## LuYO3 [Cm]
HSE results
theoretical min. direct gap: 5.75 eV

## Ra3SeF4 [R-3m]
r²SCANh results
total magnetic moment per atom: 0.0 μ_B/atom

## Cu(OH)F [P21]
r²SCAN+rVV10 results
calculated density: 4.62 g/cm3
energy relative to the most stable decomposition products: 18 meV per atom

## TlMn2CrO6 [Cmcm]
HSE results
electronic band gap at the HSE06 level: 3.00 eV

## Li2MnF6 [R32]
r²SCAN results
theoretical Eg: 3.4 eV

## Ba2LaReO6 [I4/m]
HSE results
volume per atom: 16 Å³ per atom

## Zr2CI2 [P-3m1]
r²SCAN+rVV10 results
volume per atom: 23 Å³ per atom

## CaLaAsTe [P3m1]
GGA-PBE results
volume per atom: 32 Å³ per atom

## Sr7Fe2Se10 [C2/m]
r²SCAN results
maximum local moment m_max: 3.42 μ_B
saturation magnetization: 0.00 T
magnetic energy difference ΔE = E_other − EFM (lowest-energy other order): -198 meV per magnetic atom

## U2PtC2 [I4/mmm]
GGA-PBEsol results
volume per atom: 15 Å³ per atom

## Li3Ta3Se4S2 [R3m]
r²SCAN results
total magnetic moment per atom: 0.0 μ_B/atom

## Sr5Cr4O9 [Cmmm]
r²SCAN results
formation energy from the elements: -2.6 eV/atom

## AgAuF6 [Ia-3]
HSE results
theoretical min. direct gap: 1.98 eV
theoretical band gap with SOC: 1.78 eV

## Co3Ni2Cu [P-3m1]
r²SCAN+rVV10 results
theoretical Eg: 0.0 eV

## TlCrBr3 [C2/c]
r²SCAN+rVV10 results
maximum local moment m_max: 3.48 μ_B
saturation magnetization: 0.00 T
magnetic energy difference ΔE = E_other − EFM (lowest-energy other order): -33 meV per magnetic atom

## CrVAsO6 [C2]
r²SCAN results
maximum local moment m_max: 2.43 μ_B
saturation magnetization: 0.00 T
magnetic energy difference ΔE = E_other − EFM (lowest-energy other order): -12 meV per magnetic atom

## TlAs [P21/c]
r²SCAN+rVV10 results
calculated density: 8.33 g/cm3
energy relative to the most stable decomposition products: 26 meV per atom
E_coh: 2.70 eV/atom
density of states at the Fermi level: 0.03 per eV per atom

## Co3As2O6 [I-43m]
r²SCAN+U results
calculated density: 4.20 g/cm3

## Cd4OF6 [P-43m]
r²SCAN results
total magnetic moment per atom: 0.0 μ_B/atom

## ordered Cd0.5Zn0.5Cl2 [P2/m]
HSE06+D3 results
volume per atom: 25 Å³ per atom

## K2P4O11 [C2]
r²SCAN results
theoretical min. direct gap: 6.16 eV

## Tl3Ti3I14 [P-1]
r²SCAN+rVV10 results
volume per atom: 38 Å³ per atom

## Rb2GeSe3 [C2/m]
GGA-PBE results
volume per atom: 37 Å³ per atom
experiment: volume = 33.99 Å³/atom (diffraction)

## Mn2F7 [C2]
HISS results
theoretical Eg (HISS): 4.26 eV
offset of the lowest direct gap above the band gap calculated with HISS: 0.01 eV

## EuPdCd [Pnma]
GGA-PBE results
maximum local moment m_max: 6.74 μ_B
saturation magnetization: 1.14 T
magnitude of the spin polarization at the Fermi level: 42 %
magnetic energy difference ΔE = E_other − EFM (lowest-energy other order): 3 meV per magnetic atom

## Ag3Pd3O8 [R-3m]
r²SCAN results
total magnetic moment per atom: 0.1 μ_B/atom

## Na3RhH4 [I4/mmm]
r²SCAN results
volume per atom: 12 Å³ per atom

## Ba2VO3F3 [Cm]
r²SCAN results
formation energy from the elements: -3.5 eV/atom

## Ti2CoGa [Fm-3m]
r²SCAN results
calculated density: 6.41 g/cm3
energy relative to the most stable decomposition products: 36 meV per atom
E_coh: 4.68 eV/atom
density of states at the Fermi level: 0.19 per eV per atom

## perovskite CsCaH3
r²SCAN results
formation energy from the elements: -0.5 eV/atom

## NiCoO3 [R3]
HSE results
total magnetic moment per atom: 0.2 μ_B/atom

## CsBePO4 [F-43m]
r²SCAN results
total magnetic moment per atom: 0.0 μ_B/atom